Calculated properties

| Formula | Space group | System | expt. | Method | Remark | Result |
|---|---|---|---|---|---|---|
| Pb2Cd3S4Se | Imm2 | under biaxial strain of +0.75% in the (001) plane | - | r2SCAN | - | calculated band gap 1.25 eV |
| bismuth disulfide | C2/m | +1.6% uniaxial deformation along [100] | BiS2 (monoclinic high-pressure phase, C2/m): band gap = 1.1 eV (powder, UV-Vis-NIR spectroscopy) | SCAN | - | calculated band gap 1.29 eV |
| ZnSnO2 | P4mm | - | - | revPBE+D3(BJ) | - | calculated band gap 1.57 eV |
| YScInN3 | C2/m | C2/m-ordered, unlike-pair fraction 57% | - | r2SCAN | - | volume 13.0 Å³ per atom |
| ScInAl2O6 | R3 | - | - | PBE | - | lattice constant a 5.155 Å; lattice constant c 13.43 Å; density 4.991 g/cm³; mean distance to the nearest neighbour 1.940 Å; shortest distance from Al to its first shell of neighbours 1.895 Å; longest distance from Al to its first shell of neighbours 2.014 Å |
| Ta5NbN6 | P-6 | - | - | BLYP | - | volume 12.0 Å³ per atom |
| w-aluminium nitride | - | - | formation enthalpy = -318 kJ/mol, or -1.648 eV/atom (298.15 K) | PBE+D3(BJ) | doubtful: it includes the strain energy of another functional's geometry | formation energy -1.48 eV per atom |
| Sn2GeSiO8 | Pm | +1.5% biaxial strain in the (001) plane, other dimensions held | - | PBE+D3(BJ) | - | hole mass (harmonic mean over directions) 1.694 m_e; energy relative to the unstrained cell 6.417 meV/atom; mean in-plane stress, positive in tension 6.207 GPa |